Computed values

When a Ni atom occupying a Mn lattice site (NiMn) in MnFe3Co3Pt in No. 99 (site fraction 1/4) is calculated with r2SCAN (remark: not the ground state; doubtful: it includes the strain energy of another functional's geometry), the substitution energy is 0.21 eV.
When the (1 1 0) surface of WRu2Zn in No. 123 (8.6 Å thick film) is calculated with optB88-vdW, the calculated band gap is 0.00 eV.
When the (1 0 0) surface of GaAl4As4Sb in No. 119 (8.2 Å thick film) is calculated with HSE06, the γ_surf is 0.71 J/m^2.
We ran BEEF-vdW on MoPt7N16 in No. 1 (dopants close together) (remark: doubtful: it includes the strain energy of another functional's geometry) and found that its pair binding energy (negative = bound) is -0.407 eV.
We ran HSE06 on an isolated sheet of SnPt2O6 and found that its electron affinity χ is 4.66 eV.
We ran EAM (force field) on TaAu2Cu in No. 99 and found that its lowest q = 0 optical phonon frequency ν_opt (minus sign if imaginary) is 58.28 cm^-1.
When the (11-20) surface of AgGaTe2 in No. 160 (4.4 Å thick film) is calculated with HISS+SOC, the calculated minimum direct band gap is 2.748 eV. In experiments on bulk AgGaTe2 (I-42d), the band gap is 1.32 eV.
We ran HSE06 on Pt4Ag2Se7S in No. 5 (two widely spaced dopants) and found that its density of states N(E) averaged over approximately EF ± 0.4 eV is 0.423 states/eV per atom.